PET-OMat-S (machine-learned potential) gives the lead hafnium titanium nitride Pb2HfTiN4 in #26 ((2,2) superlattice) an average volume per atom of 17 Å3/atom.
PBE+D3(BJ) gives a nanosheet of platinum selenide PtSe2 (bilayer, one layer rotated by 180°, Se over deeper-lying Se) a theoretical minimum direct energy gap of 1.062 eV.
DFT (PBEsol) predicts that beta-W-type InNb3 has a density of 9.011 g/cm3, an average nearest-neighbour interatomic distance of 2.705 angstrom, a lattice parameter a of 5.254 angstrom and an average bond length from In to its 12 closest atoms of 2.937 angstrom. As measured, it has a = 5.3 Å (powder).
rSCAN predicts that L10 CuNi ((1,1) superlattice) has a theoretical E_gap of 0.0 eV.
DFT (PBE) gives a nanosheet of PtSeTe (bilayer, 180° twist, Te on top of Te) (remark: doubtful) an electron affinity χ of 5.0 eV.
PET-OMat-S (machine-learned potential) gives HfZrNbNiSi4 in #1 ((2,2) superlattice) a bulk modulus of 145 GPa.
DFT (PBE) gives W3Mo in P42/mmc a lattice parameter a of 5.085 angstrom, a lattice parameter c of 5.038 angstrom, a density of 16.51 g/cm3, an average nearest-neighbour interatomic distance of 2.605 angstrom and an average bond length from Mo to its 14 closest atoms of 2.948 angstrom.
rSCAN predicts that a nanosheet of PtSSe (bilayer, 180° twist, Se on top of Se) (remark: doubtful) has an ionization energy of 6.2 eV.